Calculations on ordered Ge0.5Si0.5O2 (space group #20) (+2% uniaxial strain along [001]) with PBE+D3 yield a calculated band gap of 4.44 eV.
Calculations on Ag2GaAlS4 (space group #40) with r²SCAN+rVV10 yield an electron effective mass m* of 0.23 m0.
With GW (G0W0 from PBEsol), we obtain for ordered Sc0.5In0.5N (space group #123) a calculated direct gap E_g,dir of 1.415 eV.
Calculations on ordered GaP0.875As0.125 (space group #146) (-1% biaxial strain in the (0001) plane) with DFT-PBEsol yield a strain along the (0001) plane normal of 0.537 %.
Calculations on WSiC2 (space group #186) (-1% biaxial strain in the (0001) plane) with DFT-PBE yield an a of 3.077 Å, a c-axis lattice parameter of 11.32 Å, a density of 8.445 g/cm³, a mean nearest-neighbour distance of 1.930 Å, a shortest Si–neighbor distance in the first coordination shell of 1.867 Å and a longest Si–X distance (X = first-shell neighbor) of 1.958 Å.
With HSEsol, we obtain for Al8Te2Se3S3 (space group #156) a calculated direct gap E_g,dir of 1.996 eV.
Experimentally, TiO2 (P42/mnm) has a volume of 10.39 Å³/atom (300 K, diffraction). With DFT-PBE, we obtain for TiO2 (space group P3121) a volume per atom of 20.2 A^3/atom.
Calculations on NiHg4 (space group #229) with WC (remark: doubtful) yield a near-Fermi-level density of states (DOS, window half-width ≈ 0.2 eV) of 0.265 states/eV per atom.
With DFT-r2SCAN, we obtain for an ultrathin sheet of gallium(II) telluride a calculated band gap of 1.81 eV.
Calculations on ordered Hf0.75Zr0.25Mo2 (space group #160) with DFT-PBEsol (remark: without LO-TO splitting) yield a highest Γ-point phonon frequency of 341 cm-1.
With EAM (force field), we obtain for AlW2Mo3 (space group #6) (+1% biaxial strain in the (100) plane) a volume per atom of 16.4 A^3/atom.
With DFT (LDA), we obtain for IrPd3 (space group #187) a volume per atom of 14.1 A^3/atom.
Calculations on double hexagonal close-packed magnesium metal (started as P63/mmc) with revPBE (remark: doubtful) yield a near-Fermi-level density of states (DOS, window half-width ≈ 0.2 eV) of 0.460 states/eV per atom and a ⟨v_F⟩ of 8.730 10⁵ m/s.
With PBE+D3(BJ), we obtain for elemental antimony (space group #221) a ⟨v_F⟩ of 16.19 10⁵ m/s.
Calculations on B2 AlRu (space group Pm-3m) with SCAN yield a near-Fermi-level density of states (DOS, window half-width ≈ 0.2 eV) of 0.735 states/eV per atom and a ⟨v_F⟩ of 5.982 10⁵ m/s.
Calculations on Sn4S2SeTe (space group #6) with rev-vdW-DF2 yield a volume per atom of 27.6 A^3/atom.